At the r2SCAN level, SiO2 (space group Cmcm, #63) (remark: has imaginary modes; without LO-TO splitting) shows a top zone-centre optical mode of 1266 cm⁻¹. Experiment gives SiO2 (P42/mnm) a highest zone-centre phonon of 966.2 cm⁻¹ (Raman).
At the r2SCAN level, Mg4Bi2O9 (space group P-3c1, #165) shows a V/N of 11.5 Å³ per atom.